First-principles data

We ran r2SCAN+SOC on Ba2ZnSi in R3m (lattice parameters set to Ba2AuSi values) and found that its computed band-gap energy is 0.0 eV.

When FePt4Ni4 in I4/mmm is calculated with PBEsol+SOC, the N(E) within ~0.4 eV of EF is 1.098 states/eV per atom, the maximum site-projected spin moment is 2.937 μ_B and the maximum magnitude of the site-projected orbital moment is 0.059 μ_B.

As measured, SiS2 (I-42d) has a volume of 21.34 Å³/atom (diffraction). We ran PET-OMAD-S (machine-learned potential) on tetragonal SiS2 and found that its average volume per atom is 22 Å³/atom.

When CaZn3O4 in P-43m is calculated with HLE17, the CBM effective mass is 0.35 m₀.

When Sr2OTe in P4/nmm is calculated with HSE, the computed band-gap energy is 2.8 eV.

We ran AK13 on ordered Sn0.125Si0.875 in Pmm2 (lattice parameters set to GeSi7 values) and found that its computed band-gap energy is 1.0 eV.

We ran PET-OMAD-S+D3(BJ) (machine-learned potential) on Cd2HgSTe2 in I-4m2 and found that its elastic stiffness c44 is 18.57 GPa, its Poisson's ratio from the Hill-averaged bulk and shear moduli is 0.384, its longitudinal wave speed cL in a polycrystal is 3.227 km s⁻¹, its transverse sound velocity vt of the polycrystalline aggregate is 1.399 km s⁻¹ and its Debye temperature from elastic constants is 151.6 K.

We ran HSE on FeB in P-6m2 (+1.5% (11-20) biaxial strain) (remark: without LO-TO splitting) and found that its highest Γ-point phonon frequency is 619 1/cm.